## CsCd2Se3 [Cm], without spin polarization
r2SCAN+rVV10 results
ΔHf: -0.85 eV atom⁻¹

## Li2Ca2Te3 [R-3m]
PBE results
ΔHf: -1.40 eV atom⁻¹

## NaBiHf2O6 [R3]
r2SCAN+rVV10 results
ΔHf: -2.92 eV atom⁻¹

## La2MnGeO6 [Fm-3m]
r2SCAN+U results
mean atomic volume: 12.1 Å3/atom

## BaLaMn2O6 [R-3]
r2SCAN results
mean atomic volume: 12.5 Å3/atom

## SrV8O20 [P2]
r2SCAN+U results
mean atomic volume: 13.7 Å3/atom

## SrCdO2 [R-3m]
G0W0 from r2SCAN results
lowest direct QP gap from one-shot GW starting from r2SCAN: 3.84 eV
energy difference between the lowest direct and fundamental quasiparticle gaps (G₀W₀, r²SCAN starting point): 0.43 eV

## Rb2HgNiF6 [Fm-3m], element: Ni
PBEsol+U+V results
mean linear-response U: 8.72 eV
metal–ligand Hubbard ⟨V⟩ (LR): 1.59 eV
d character of the VBM (PBEsol+U+V): 10 %

## NaCl-type LiBr
PBE results
mean atomic volume: 20.9 Å3/atom
experimental value: volume = 20.81 Å³/atom (diffraction)

## Li4SbO5 [P-1]
a learned potential, on a structure that the potential relaxed and DFT didn't results
MLIP-relaxed volume (no DFT relaxation): 9.48 Å3/atom
E_f (MLIP energy and geometry, not DFT-relaxed): -1.991 eV atom⁻¹
MLP-predicted formation energy with respect to competing phases for a structure relaxed by the MLP only, without DFT: 40 meV per atom

## Li2RaZn2O4 [C2/m]
r2SCAN results
total magnetic moment per atom: 0.00 μ_B/atom

## PbThF6 [P-6m2]
PBE results
mean atomic volume: 14.7 Å3/atom

## Na3Cu8Se8 [P4/mmm]
r2SCAN+rVV10 results
ΔHf: -0.44 eV atom⁻¹

## CsGaTe2 [Immm]
HSE06 results
calculated smallest direct band-gap energy Eg,dir: 2.13 eV

## (S4)(BBr4)2 [P-1]
r2SCAN+rVV10 results
ΔHf: -0.30 eV atom⁻¹

## KB3P4 [P-421m]
r2SCAN+rVV10 results
calculated density: 2.61 g/cc
formation energy ΔEcp relative to the most competing phases: 141 meV per atom
cohesive energy (E_coh): 4.62 eV atom⁻¹